First-principles data

BiInSe3 [P21/m] was studied in PET-OMat-S+D3(BJ) (machine-learned potential) (remark: without LO-TO splitting), where its top optical phonon equals 191 cm-1.

the trigonal GaInAsSb (11$\bar{2}$0) surface [P3m1, no. 156] (8.6 Å thick layer) was studied in HSE06 hybrid DFT, where its electron affinity equals 3.57 eV.

A neutral S monovacancy (V$_{\mathrm{S}}$) in rhombohedral Sn$_{2}$SSe [R$\bar{3}$m, no. 166] (32-site supercell, all Δμ = 0 relative to the elemental phases) was studied in SCAN (remark: doubtful: it includes the strain energy of another functional's geometry), where its defect formation energy equals 2.08 eV.

the tetragonal Li$_{2}$AuNiO$_{4}$ (100) surface [I$\bar{4}$m2, no. 119] (4.3 Å thick layer) was studied in DFT (PBE), where its surface energy equals 0.38 J/m2.

Within DFT (PBEsol), a (010) slab of ordered CdS0.25Se0.25Te0.5 [#8] (film thickness 4.4 Å) is found to have an ionization energy of 5.61 eV.

monoclinic Bi$_{4}$O$_{4}$I$_{3}$Br [Pm, no. 6] was studied in DFT-LDA (remark: doubtful: it includes the strain energy of another functional's geometry), where its energy of mixing from BiOBr and BiOI in the Pnma structure equals 6.281 meV/atom.

The (10-10) surface of AuCu3Sn4 [P-3m1] (7.4 Å film) was studied in DFT (PBEsol), where its density of states within about 0.2 eV of the Fermi level equals 0.540 states/eV per atom.

A neutral Cu vacancy (site 3 of 3) in SrHfCu10 [P6/mmm] (36-atom cell) was studied in vdW-DF-cx (remark: doubtful), where its net spin moment of the cell equals 0.098 μB and its largest spin moment on one atom equals 0.013 μB.

Y2BiNbO7 [Imma] was studied in PW91, where its volume equals 14.2 Å³/atom.

the orthorhombic GeSc$_{2}$SeTe$_{3}$ (010) surface [Imm2, no. 44] (14.5 Å thick layer) was studied in r2SCAN meta-GGA, where its calculated band gap equals 0.47 eV.

Within SevenNet-l3i5+D3(BJ) (machine-learned potential), N substituting for O in NaNbO3 [R3c] (1 in 18) is found to have a substitution energy of 4.89 eV.

Within HSE06@PBE, the theta-Al$_{2}$O$_{3}$ (100) surface (17.2 Å thick layer) is found to have an ionization energy of 8.19 eV.

Within SevenNet-0+D3(BJ) (machine-learned potential), the (0001) surface of InGaO3 [R-3] (18.8 Å film) is found to have a surface energy of 1.33 J/m2.

the MnP-type VS (001) surface (8.6 Å thick layer) was studied in DFT (PBEsol), where its work function equals 4.50 eV.

Within DFT (PBE), the (110) surface of B2 CoAl [Pm-3m] (6.0 Å film) is found to have a density of states within about 0.2 eV of the Fermi level of 0.887 states/eV per atom.

the orthorhombic Pb$_{2}$SeTe (110) surface [Pmc2$_{1}$, no. 26] (9.5 Å thick layer) was studied in DFT (PBE), where its electron affinity equals 4.01 eV.

monoclinic NbAsP [Cm, no. 8] was studied in DFT (PBE), where its energy of formation equals -0.61 eV/atom.

The (11-20) surface of hcp Hf [P63/mmc] (6.4 Å film) was studied in DFT (PBE), where its work function equals 3.16 eV. As measured, Hf (P63/mmc) has a work function of 3.53 eV (thermal work function, thermionic).

The (001) surface of RuTe2 [Pa-3] (6.4 Å film) was studied in DFT (PBEsol), where its electron affinity equals 4.49 eV.

Substitutional N on the O site (N$_{\mathrm{O}}$) in quartz-type GeO$_{2}$ (16.7% N substitution) was studied in HSE06@PBE (remark: doubtful), where its calculated widest gap near the Fermi level equals 2.796 eV. In experiments on undoped GeO2 (hexagonal, quartz type, P3121), the band gap is 6.6 eV.

orthorhombic Al$_{4}$P$_{3}$As [I2$_{1}$2$_{1}$2$_{1}$, no. 24] was studied in DFT (PBE), where its mean electron mass equals 0.33 m_e.

the orthorhombic NaSi$_{2}$N$_{3}$ (110) surface [Cmc2$_{1}$, no. 36] (9.5 Å thick layer) was studied in revTPSS, where its electron affinity equals 1.22 eV.

A neutral N monovacancy (V$_{\mathrm{N}}$) (site 2 of 4) in alpha-Si$_{3}$N$_{4}$ [P31c, no. 159] (supercell of 28 atoms) was studied in DFT (PBE), where its calculated widest gap near the Fermi level equals 2.367 eV and its calculated gap between filled and empty levels equals 0.000 eV. In the lab, undoped Si3N4 (P31c) shows an optical gap of 5.6 eV (powder, diffuse reflectance edge).

Within DFT (PBE), cubic Fe$_{4}$HfMnO$_{8}$ [F$\bar{4}$3m, no. 216] (remark: not the ground state) is found to have a density of 5.939 g/cm³, a mean distance to the nearest neighbour of 2.014 Å, a lattice constant a of 8.680 Å and a mean distance from Hf to its 4 nearest neighbours of 1.991 Å.